First-principles data

Compound  Space group  Functional  Remark  Mean atomic volume [Å^3/atom]  experiment
Cu8Pt3NiCo2  C2  GGA-PBEsol  -  12.1  -
InTbS2  C2/m  GGA-PBEsol  -  24.5  -
AgBaSb  I41md  PET-MAD-S 1.6 (machine-learned potential)  -  32.0  AgBaSb (P63/mmc): volume 30.99 Å³/atom (diffraction)
NbAlO4  I41md  GGA-PBEsol  -  10.3  -
InMg5  Amm2  r²SCAN  -  22.6  -
PtNbSi2  P4/nmm  PET-OMat-S (machine-learned potential)  -  15.6  -
Ta2CN  P-6m2  PET-OMAD-S (machine-learned potential)  -  11.0  -
InCu4Au4  I4/m  PET-OMat-S (machine-learned potential)  doubtful: it relaxed to a cell whose proportions differ from the given one's by over 8%  15.9  -